Computed values

Ba2SrHf3O9 (Cmmm) was studied in MACE-MPA-0 (machine-learned potential), where its mean atomic volume equals 14.6 Å^3/atom. Within DFT-PBEsol, a 2D slab of ordered PtSTe₀.₅Se₀.₅ is found to have an a-axis lattice constant of 3.679 Å, a mean nearest-neighbour (NN) spacing of 2.462 Å, a z_max − z_min of the atomic positions of 2.721 Å, an average distance d_avg from Se to the 3 nearest atoms of 2.467 Å and an average distance d_avg from Te to the 3 nearest atoms of 2.607 Å. Within PET-OMat-S (machine-learned potential), I substituting for Se (site 1 of 2) in Cd3Hg3Se2Te4 (P1) (1 in 4) is found to have a ΔE_sub of 0.07 eV. Within DFT-PBE, CoCrSi₂ (P2₁, no. 4) is found to have a mean atomic volume of 11.6 Å^3/atom. ordered Si₀.₅Ge₀.₅ (C2/c, no. 15) was studied in DFT-r2SCAN, where its N(E) within ~0.2 eV of EF equals 0.086 states/eV per atom. A (100) film of TaAl3 (about 8 Å thick) was studied in DFT-r2SCAN, where its N(E) within ~0.2 eV of EF equals 0.476 states/eV per atom. A neutral Si vacancy (site 6 of 7) in Ge₅Si₇ (P3m1, no. 156) (36-atom supercell, Si-rich conditions) was studied in DFT-PBEsol, where its E_f equals 2.11 eV. The (100) surface of HfO2 (Pca21) (7.8 Å film) was studied in DFT-PBEsol (remark: doubtful), where its minimum atomic pair distance r_min equals 1.969 Å. Measurements on BN (hexagonal (h-BN), P63/mmc) find a smallest direct gap of 6.4 eV (film, 300 K, photocurrent spectroscopy). A sheet of BN (Fmm2) (2 layers) was studied in HSE06@PBE, where its theoretical minimum vertical band gap equals 5.758 eV. The (001) facet of Sr (strontium) (Im3̄m, no. 229) (11.7 Å thick film) was studied in DFT-r2SCAN, where its N(E) within ~0.2 eV of EF equals 1.625 states/eV per atom. ordered Al₀.₂₅Ga₀.₇₅P (P4̄3m, no. 215) was studied in GFN1-xTB (tight binding), where its energy of mixing ΔE_mix (reference states: GaP and AlP, both in space group F4̄3m) equals -34.49 meV per atom. A 2D slab of WSeTe was studied in DFT-r2SCAN, where its a-axis lattice constant equals 3.436 Å and its z_max − z_min of the atomic positions equals 3.462 Å.